Task: estimate the r2SCAN+D3(BJ)-ATM result for a (110) slab of Cu2SnSSe2 (Cmc21) (5.9 Å thick film).
Answer: electron affinity 4.58 eV

Q: What does HISS give for CoAl6Ge2 (P-62m)?
A: The calculated band gap is 0.00 eV.

Task: estimate the optB88-vdW result for a neutral Sr-on-Ba antisite in BaSr2Mg (C2/m) (32-atom cell).
Answer: density of states within about 0.4 eV of the Fermi level 1.050 states/eV per atom

Task: estimate the DFT (PBEsol) result for a (11-20) slab of calcium zinc oxysulfide (CaZnOS) (P63mc) (7.5 Å thick film).
Answer: surface energy 0.79 J/m²

Task: estimate the r2SCAN meta-GGA result for the (100) surface of Sr4Sn2Bi5 (P2/m) (16.0 Å film).
Answer: work function 4.10 eV

Q: What does GAM give for La2YAg (C2/m)?
A: The density of states within about 0.4 eV of the Fermi level is 1.537 states/eV per atom.

Task: estimate the r2SCAN+rVV10 result for a neutral Te vacancy (site 2 of 2) in a sheet of Mo5Se8Te2 (30-atom cell) (remark: doubtful).
Answer: electron affinity 4.50 eV

In the lab, ZnAs2 (P21/c) shows a volume of 23.29 Å³/atom (diffraction).
Q: What does PET-OMAD-S (machine-learned potential) give for ZnAs2 (P43212)?
A: The volume is 23.2 Å³ per atom.

Task: estimate the r2SCAN meta-GGA result for a (101) slab of BaCaZn (P4/nmm) (11.1 Å thick film).
Answer: work function 2.84 eV

Task: estimate the r2SCAN+D3(BJ)+SOC result for a (100) slab of CaRhBi2 (P4/nmm) (9.0 Å thick film).
Answer: density of states within about 0.2 eV of the Fermi level 0.395 states/eV per atom

Task: estimate the r2SCAN meta-GGA result for a (010) slab of YTaN2 (Pnma) (6.4 Å thick film).
Answer: work function 3.35 eV

Q: What does DFT (PBEsol) give for Ca3Pd2 (P4/mbm)?
A: The volume is 24.4 Å³ per atom.